Simulation summary

Formula	Space group	Case	Theory	Remark	Result	measured
monoclinic niobium(IV) telluride	Cm	-	PBEsol+DMFT	-	theoretical VBM–CBM gap 0.00 eV	NbTe2 (C2/m): band gap = 0 eV (a metal, no gap)
L12 Pd$_3$Cu	-	(311) facet, film thickness 11.5 Å	r2SCAN	-	average nearest-neighbor distance ⟨d$_{NN}$⟩ 2.636 Å; extent of the slab's atomic coordinates along the surface normal 10.32 Å; closest atom–atom distance 2.571 Å	-
monoclinic TiSnSe$_2$Te$_2$	P2/m	2D form, N = 2 layers	HSE06+D3(BJ)	doubtful: the k-mesh, or the interpolation on it, may be too coarse	electronic density of states near the Fermi level (within about 0.2 eV) 0.189 states/eV per atom	-
tetragonal MgLaAgSi$_2$	I$\bar{4}$m2	neutral silver-on-lanthanum antisite (AgLa), 25-atom host supercell	MVS	-	electronic density of states near the Fermi level (within about 0.4 eV) 0.272 states/eV per atom	-